Calculated properties

crystal & space group & system & method & remark & result & experiment \\
\hline
PdAuCuZn & Pmmm & - & PBEsol & - & average DOS within approximately ±0.2 eV of the Fermi level 0.188 states/eV per atom; average band velocity magnitude at EF 7.248 10⁵ m/s; Voigt–Reuss–Hill shear modulus 60.91 GPa; E_VRH 163.3 GPa; ħω_p (directional average) 5.817 eV; product of resistivity and electron mean free path, averaged over directions 14.75 10⁻¹⁶ Ω m² & - \\
CaMgBiH & P4/nmm & - & PBEsol & - & cell volume per atom 21 Å³ per atom & - \\
CaSnC₄N₄S₄ & C2 & - & PET-OMAD-S (machine-learned potential) & - & cell volume per atom 17 Å³ per atom & - \\
LaInS2 & P63/mmc & - & PBEsol & - & Debye characteristic temperature from elastic data 215.2 K & - \\
ordered Si₀.₇₅Ge₀.₂₅O₂ & P1 & - & PET-OMat-S (machine-learned potential) & - & ω_max(Γ) of the simulation cell 1142 cm-1; mixing enthalpy with respect to Ama2 GeO₂ and Ama2 SiO₂ 7.808 meV/atom & - \\
Cd₂Si₂P₃As & C2 & - & DD-RSH-CAM & - & calculated E_gap 1.9 eV & - \\
B₄N₃P & Cm & - & PBEsol+D3 & - & calculated E_gap 0.7 eV & - \\
NbRuIrCu & Pmmm & - & LDA & - & average DOS within approximately ±0.2 eV of the Fermi level 0.865 states/eV per atom; average band velocity magnitude at EF 2.938 10⁵ m/s & - \\
magnesium selenide (MgSe) & R3m & ε_[11̄00] = +1%, uniaxial & PBEsol+D3(BJ) & - & cell volume per atom 26 Å³ per atom & - \\
Ca2LaNbO6 & C2/m & - & SevenNet-l3i5+D3(BJ) (machine-learned potential) & - & cell volume per atom 14 Å³ per atom & - \\
In5N2PAs2 & R3m & +2.4% biaxial strain in the (0001) plane & PET-OMAD-S (machine-learned potential) & without LO-TO splitting & highest-frequency Γ mode without LO–TO splitting 511 cm-1 & - \\
V2CuCS2 & P3m1 & - & r2SCAN & - & bulk resistivity × MFP, c direction 41.34 10⁻¹⁶ Ω m² & - \\
GdAsO4 & I41/amd & - & PBE0 & without LO-TO splitting & highest-frequency Γ mode without LO–TO splitting 895 cm-1 & highest zone-centre phonon = 887 cm⁻¹ (polarised Raman) \\
chalcopyrite cadmium tin arsenide & - & (110) biaxial strain, ε = -0.8% & r2SCAN & without LO-TO splitting & highest-frequency Γ mode without LO–TO splitting 230 cm-1 & - \\
WAlN₂ & P3m1 & - & PBEsol & - & average DOS within approximately ±0.2 eV of the Fermi level 0.664 states/eV per atom; average band velocity magnitude at EF 2.439 10⁵ m/s; Voigt–Reuss–Hill shear modulus 102.5 GPa; E_VRH 271.0 GPa; elastic stiffness c11 385.9 GPa; elastic stiffness c12 158.3 GPa & - \\
CoTe₅ & P2/m & under 3 GPa & LDA & - & calculated E_gap 0.0 eV & - \\
BaMg2P2 & I4/mmm & - & PET-MAD-S 1.6 (machine-learned potential) & - & formation energy per atom -1.1 eV atom⁻¹ & - \\
Zr₂TiS₂Se₄ & P3m1 & - & TASK & - & directionally averaged hole effective mass (harmonic mean) 0.308 mₑ & - \\
Sr₂SeH₂ & I4/mmm & - & MACE-MPA-0 (machine-learned potential) & - & elastic stiffness c44 14.66 GPa; ν_VRH 0.225; polycrystalline longitudinal elastic wave velocity vl 3.927 km/s; polycrystalline transverse sound velocity 2.338 km/s; Debye characteristic temperature from elastic data 283.1 K & - \\
MgCaZn₃O₅ & Imm2 & - & HISS & - & average electron effective mass 0.35 mₑ & - \\
K₂MgH₄ & I4/mmm & - & PET-OMat-S+D3(BJ) (machine-learned potential) & - & cell volume per atom 15 Å³ per atom & volume = 15.82 Å³/atom (diffraction) \\
Hf₃Ga & Pm3̄n & - & PBEsol & - & average DOS within approximately ±0.2 eV of the Fermi level 0.866 states/eV per atom; Voigt–Reuss–Hill shear modulus 67.27 GPa; E_VRH 170.1 GPa; elastic stiffness c11 242.8 GPa; elastic stiffness c12 59.24 GPa; elastic stiffness c44 54.54 GPa & - \\
Ca₄SiGeO₈ & F222 & - & HISS & - & cell volume per atom 13 Å³ per atom & - \\
ZrMoN & P4/nmm & - & PBEsol & - & cell volume per atom 13 Å³ per atom & - \\